Calculations on Na7Al3O8 (space group P-1) with r2SCAN yield a unit cell dimension a of 5.836 Å, a lattice parameter b of 7.929 Å and a c-axis lattice parameter of 11.26 Å. Experimentally, it has a = 7.972, b = 5.851, c = 11.272 Å (X-ray diffraction, on the paper's own axes).